Fe2CoNi3B6 (Amm2), under biaxial strain of -2.25% in the (010) plane by revTPSS → magnetization M 0.22 μ_B/atom
Au2Ni2In (P3m1) by PET-OMat-S (machine-learned potential) (remark: without LO-TO splitting) → highest-frequency Γ mode without LO–TO splitting 240 1/cm
theta-aluminum(III) oxide, uniaxial strain ∥ [010]: -0.5% by PBE0 → computed band gap 7.05 eV; vs experimental value: unstrained Al2O3 (θ, C2/m): band gap 7.4 eV
LiErSe2 (R-3m) by HSE06 hybrid DFT → maximum local spin moment 3.002 μB
WSTe (R3m) by HSE06@PBE → computed minimum vertical band gap 2.209 eV
Pb3CdSeTe3 (Pmmm), uniaxial ε_[010] = -3.6%, ε⊥ = 0 by PET-OMat-S (machine-learned potential) → softest optical mode frequency at q = 0 (negative if unstable) 11.86 1/cm
1T-chromium diselenide, uniaxial strain ∥ [11-20]: +3% by DFT-LDA → D(E) averaged from about 0.2 eV below to about 0.2 eV above EF 0.641 states/eV per atom, avg. Fermi velocity vF 3.501 10⁵ m/s, spin polarization near the Fermi level 67.28 %, maximum local spin moment 2.710 μB
Sc2GaN3 (Immm), uniaxial ε_[100] = +3.6%, ε⊥ = 0 by DFT (PBEsol) → E_strained − E_unstrained 17.61 meV per atom, σ_uniaxial (tensile > 0) 14.39 GPa
Sn6C5 (C2/m), under +6.75% shear between [010] and [001] by PBE+D3 → D(E) averaged from about 0.4 eV below to about 0.4 eV above EF 0.308 states/eV per atom, E_strained − E_unstrained 13.39 meV per atom, shear stress 4.034 GPa
YAlSe3 (R-3c) by DFT (PBEsol) → computed band gap 0.69 eV
ordered Ta0.125Nb0.875C (P2/m), under biaxial strain of +1% in the (001) plane by DFT (PBEsol) → unit-cell edge length a 5.505 Å, unit-cell parameter b 3.174 Å, lattice parameter c 10.36 Å, volumetric mass density 8.641 g cm⁻³, average distance from each atom to its closest neighbor 2.229 Å, shortest Nb–neighbor distance in the first coordination shell 2.231 Å
3R-MoSSe (R3m) by GW (G0W0 from PBE) → computed band gap 0.96 eV; vs experimental value: MoSSe (Janus 1H monolayer, P3m1): optical gap 1.75 eV (monolayer, 77 K, photoluminescence)
TiSnS4 (P2/m) by PBE+D3(BJ) → average nearest-neighbor distance at the 6-coordinate Ti site 2.450 Å
ordered Hf0.5Zr0.5GeO4 (I-4), under biaxial strain of +1% in the (001) plane by DFT (PBE) → volume 10.8 Å^3/atom
ordered Hf0.5Ti0.5S2 (P3m1) by PET-OMat-S+D3(BJ) (machine-learned potential) → softest optical mode frequency at q = 0 (negative if unstable) 22.74 1/cm
CoAg (P4/nmm) by MACE-MPA-0 (machine-learned potential) → softest optical mode frequency at q = 0 (negative if unstable) 74.66 1/cm
ordered PbHf0.5Ti0.5O3 (Pmm2) by PBEsol+U → average electron effective mass 0.30 m₀
CuFeP (P-62m) by PET-OMat-S (machine-learned potential) → volume 11.9 Å^3/atom
ZrTi3O8 (Cm), -2% biaxial strain in the (100) plane by DFT (PBE) (remark: doubtful) → average electron effective mass 1.87 m₀
ordered SnS0.5Se0.25Te0.25 (Pm) by optB88-vdW → average electron effective mass 0.34 m₀
MnB2 (P6/mmm) by BLYP (remark: not the ground state) → magnetization M 0.63 μ_B/atom; vs experimental value: saturation moment per atom 0.0633 μB (AlB2 type)
ordered NaAgSe0.25S0.25Te0.5 (I4mm), under biaxial strain of +3.6% in the (001) plane by r2SCAN meta-GGA → unit-cell edge length a 6.366 Å, lattice parameter c 14.22 Å, volumetric mass density 5.126 g cm⁻³, average distance from each atom to its closest neighbor 2.850 Å, shortest Ag–neighbor distance in the first coordination shell 2.715 Å, longest Ag bond length in the first coordination shell 3.282 Å
ZnSiCl6, sheet by HSE06@PBE → computed band gap 5.36 eV
ZrTiO4 (P21) by HSE06 hybrid DFT → computed minimum vertical band gap 4.168 eV; vs experimental value: ZrTiO4 (alloy, Pbcn): band gap 3.65 eV (diffuse reflectance at room temperature)